Compound	Symmetry	System	Method	Remark	Result	experimental value
bcc Ta	-	(110)-oriented surface, 13.9-Å-thick slab	DFT (PBEsol)	-	surface energy σ 2.58 J m-2	Ta (Im-3m): mean surface energy = 2.5 J/m² (at the melting point)
InLiTe2	P3m1	(11-20)-oriented surface, 9.2-Å-thick slab	DFT (PBE)	-	surface energy σ 0.18 J m-2	-
La4S5O	Cm	(010) surface, 8.6 Å film	DFT (PBE)	-	surface energy σ 0.57 J m-2	-
ordered Hf0.5Zr0.5O2	I41/a	(110)-oriented surface, 7.2-Å-thick slab	WC	-	CBM depth below vacuum 2.42 eV	-
MnCoP	Pnma	(010) surface, 6.8 Å film	r2SCAN meta-GGA	doubtful: it includes the strain energy of another functional's geometry	surface energy σ 2.24 J m-2	-
ZnLaCsTe3	Cmcm	-	PET-MAD-S 1.6 (machine-learned potential)	-	polycrystalline shear modulus in the Voigt-Reuss-Hill approximation 8.14 GPa; VRH-averaged elastic modulus E 21.04 GPa; Voigt-Reuss-Hill Poisson ratio ν_VRH 0.292; polycrystalline longitudinal sound velocity 2.343 km/s; aggregate shear-wave velocity VS 1.270 km/s; Debye temperature derived from elastic moduli 123.9 K	-
GaCaN	P4/nmm	(100)-oriented surface, 5.3-Å-thick slab	PET-MAD-S 1.6 (machine-learned potential)	-	surface energy σ 1.26 J m-2	-
Hg2P3Cl	C2/c	-	PBE0@PBE	-	calculated minimum vertical band gap 2.921 eV	-
dhcp Co	-	-	DFT-LDA	-	electronic density of states near the Fermi level (within about 0.2 eV) 0.943 states/eV per atom; mean Fermi velocity ⟨vF⟩ 3.084 10⁵ m/s; spin polarisation near the Fermi level -60.93 %; maximum site-projected spin moment 1.603 μB	Co (phase not stated): ordered moment = 1.71 μB (for Co, net of 3d and 4s parts, neutron diffraction)
ordered Ge0.125Si0.875	P-43m	Al_Ge center, 1-in-8 replacement	GFN1-xTB (tight binding)	-	calculated highest occupied to lowest unoccupied eigenvalue gap 0.000 eV	-
Sn3SeTe2	P-3m1	(10-10) surface, 7.6 Å film	DFT (PBEsol)	-	surface energy σ 0.37 J m-2	-
TiP-type HfP	-	(11-20)-oriented surface, 7.3-Å-thick slab	DFT (PBEsol)	-	work function φ 4.09 eV	-
Al2In2P3As	Pmm2	Ge_Al center (next to 4 P), 1-in-8 replacement	DFT (PBE)	-	calculated maximum gap around the Fermi energy 0.761 eV; calculated highest occupied to lowest unoccupied eigenvalue gap 0.000 eV	-
Fe2BaSe3	Pnma	(001)-oriented surface, 8.9-Å-thick slab	DFT (PBEsol)	not the ground state	work function φ 3.88 eV	-
TiNbO4	Cmmm	(010)-oriented surface, 10.2-Å-thick slab	MACE-MPA-0 (machine-learned potential)	-	surface energy σ 0.54 J m-2	-
delafossite CoPdO2	R-3m	(11-20)-oriented surface, 7.2-Å-thick slab	PBEsol+U	-	work function φ 4.89 eV	CoPdO2 (R-3m): work function = 7.8 eV (single crystal, (0001) face, scanning tunnelling microscopy)
Ru3LaSiGe	P63/mmc	-	DFT (PBEsol)	-	E_form -0.53 eV/atom	-
α-PbO	-	Al_Pb center, 1-in-16 replacement	rev-vdW-DF2	-	substitution energy E_sub -1.94 eV	-
Ta2O5	Cmmm	-	HSE06@PBE	-	calculated Eg 3.98 eV	Ta2O5 (phase not stated): band gap = 3.9 eV
IrRu	R-3m	(11-20)-oriented surface, 8.1-Å-thick slab	DFT (PBEsol)	-	work function φ 4.69 eV	-
TiSb2	I4/mcm	Ge_Sb center, 1-in-16 replacement	DFT (PBEsol)	-	electronic density of states near the Fermi level (within about 0.4 eV) 0.417 states/eV per atom	-
ordered Ge0.5Si0.5O2	C2221	(110)-oriented surface, 15.2-Å-thick slab	MACE-MPA-0 (machine-learned potential)	-	surface energy σ 0.92 J m-2	-
CdAg3	P63/mmc	(0001)-oriented surface, 7.2-Å-thick slab	RPBE	-	calculated Eg 0.00 eV	-
NiCoSi2	P21	(100)-oriented surface, 4.4-Å-thick slab	r2SCAN meta-GGA	-	work function φ 4.78 eV	-
ordered Ge1.5Si1.5N4	C2	Al_Ge center (site 1 of 2), 1-in-6 replacement	RPBE	doubtful: it includes the strain energy of another functional's geometry	substitution energy E_sub -1.91 eV	-
delta-GaSe	P63mc	nanosheet, 3-layer-thick film	PBE0@PBE	-	calculated minimum vertical band gap 2.612 eV	GaSe (P63mc): band gap = 3.5 eV (film, 1 layer, 77 K, scanning tunnelling spectroscopy)
ZnIn6GeN8	P3m1	neutral N vacancy (site 2 of 4), 32-atom cell	DFT (PBE)	-	max. displacement of host atoms 0.050 angstrom	-
PdPt3Ge2Si2	Pm	-	SCAN	-	electronic density of states near the Fermi level (within about 0.4 eV) 0.251 states/eV per atom	-
MgSiO3 perovskite	-	(001)-oriented surface, 9.5-Å-thick slab	DFT (PBEsol)	doubtful: it includes the strain energy of another functional's geometry	surface energy σ 1.65 J m-2	-
luzonite-type In0.25Ga0.75N	-	Zn_In center, 1-in-4 replacement	SevenNet-l3i5 (machine-learned potential)	-	substitution energy E_sub 0.21 eV	-
alpha-quartz GeO2	-	(0001)-oriented surface, 5.6-Å-thick slab	DFT-LDA	-	valence band maximum below the vacuum level 8.20 eV	-
GaSr3N3	P63/m	-	PW91	-	volume per atom 19.6 Å3/atom	volume = 19.25 Å³/atom (235 K, diffraction)